DFT results

- CuPt-ordered In2AsSb (space group R3m): PBE+D3 (remark: without LO-TO splitting) top zone-centre optical mode 201 cm⁻¹
- PdAgCuSb (space group P3m1, No. 156): DFT-PBEsol (remark: without LO-TO splitting) top zone-centre optical mode 202 cm⁻¹
- ZnSiN<sub>2</sub> (space group P3m1, No. 156), under uniaxial strain of +1.6% in the [1-100] direction, other dimensions fixed: PET-OMAD-S (machine-learned potential) (remark: without LO-TO splitting) top zone-centre optical mode 993 cm⁻¹
- MgCo<sub>3</sub>O<sub>4</sub> (space group Amm2, No. 38): MACE-MPA-0 (machine-learned potential) (remark: not the ground state; without LO-TO splitting) top zone-centre optical mode 516 cm⁻¹
- KScNb<sub>2</sub>O<sub>6</sub> (space group P4/mmm, No. 123): DFT-PBEsol (remark: without LO-TO splitting) top zone-centre optical mode 796 cm⁻¹
- BiSb (space group R3m), +3% uniaxial strain along [0001]: DFT-PBEsol (remark: without LO-TO splitting) top zone-centre optical mode 128 cm⁻¹
- ordered W<sub>0.5</sub>Mo<sub>0.5</sub>SSe (space group P-6m2, No. 187): PBE+D3(BJ) (remark: without LO-TO splitting) top zone-centre optical mode 424 cm⁻¹
- rock-salt NbN: WC (remark: without LO-TO splitting) top zone-centre optical mode 400 cm⁻¹
- rutile FeF<sub>2</sub>: MACE-MPA-0 (machine-learned potential) (remark: without LO-TO splitting) top zone-centre optical mode 397 cm⁻¹; vs lab value: highest zone-centre phonon 496 cm⁻¹ (polarized Raman scattering at room temperature)
- CdS (space group P6<sub>3</sub>mc, No. 186), using the CdSe cell parameters: PET-MAD-S 1.6 (machine-learned potential) (remark: without LO-TO splitting) top zone-centre optical mode 245 cm⁻¹; vs lab value: CdS (F-43m): highest zone-centre phonon 246 cm⁻¹ (film, 4.1 nm, 100 K, in situ resonant Raman)
- hcp Ag (space group P6<sub>3</sub>/mmc, No. 194), ε<sub>biax</sub> = -3.6% in the (0001) plane: PET-OMAD-S (machine-learned potential) (remark: without LO-TO splitting) top zone-centre optical mode 173 cm⁻¹
- KScO2 (space group R-3m), +3% uniaxial strain along [1-100]: DFT-PBEsol (remark: without LO-TO splitting) top zone-centre optical mode 511 cm⁻¹
- rhombohedral Mg2AsBr (space group R3m): SevenNet-0+D3(BJ) (machine-learned potential) (remark: without LO-TO splitting) top zone-centre optical mode 315 cm⁻¹
- Hf<sub>2</sub>Li (space group I4/mmm, No. 139): DFT-PBEsol (remark: without LO-TO splitting) top zone-centre optical mode 375 cm⁻¹
- LiTaF3 (space group P63/mmc): DFT-PBEsol (remark: without LO-TO splitting) top zone-centre optical mode 561 cm⁻¹
- Mg<sub>3</sub>Na<sub>2</sub>P<sub>2</sub>S (space group P4/mmm, No. 123), ε<sub>biax</sub> = -2.4% in the (001) plane: DFT-PBEsol (remark: without LO-TO splitting) top zone-centre optical mode 384 cm⁻¹
- LaSO (space group Cmce, No. 64), ε_[100] = -1.5%, uniaxial: DFT (r2SCAN) (remark: without LO-TO splitting) top zone-centre optical mode 503 cm⁻¹; vs lab value: unstrained LaSO (Cmce): highest zone-centre phonon 498 cm⁻¹ (powder, Raman)
- TlAlBi<sub>2</sub> (space group P4/mmm, No. 123): DFT-PBEsol (remark: without LO-TO splitting) top zone-centre optical mode 102 cm⁻¹
- ordered SnSe<sub>0.25</sub>S<sub>0.75</sub> (space group Pm-3m, No. 221): MACE-MPA-0 (machine-learned potential) (remark: without LO-TO splitting) top zone-centre optical mode 99 cm⁻¹
- Fe7Mn (space group P-6m2): MACE-MPA-0 (machine-learned potential) (remark: without LO-TO splitting) top zone-centre optical mode 229 cm⁻¹
- Sn<sub>3</sub>SeTe<sub>2</sub> (space group P-3m1, No. 164), ε<sub>biax</sub> = -1.5% in the (0001) plane: DFT-PBEsol (remark: without LO-TO splitting) top zone-centre optical mode 146 cm⁻¹
- 2H-WSe2 (space group P63/mmc): rev-vdW-DF2 (remark: without LO-TO splitting) top zone-centre optical mode 300 cm⁻¹; vs lab value: highest zone-centre phonon 310 cm⁻¹ (resonant Raman scattering)
- In2GaSb3 (space group P3m1): PET-OMAD-S (machine-learned potential) (remark: without LO-TO splitting) top zone-centre optical mode 201 cm⁻¹
- wurtzite CdTe (space group P6<sub>3</sub>mc, No. 186): DFT-PBE (remark: without LO-TO splitting) top zone-centre optical mode 135 cm⁻¹; vs lab value: CdTe (F-43m): highest zone-centre phonon 141 cm⁻¹ (Raman scattering)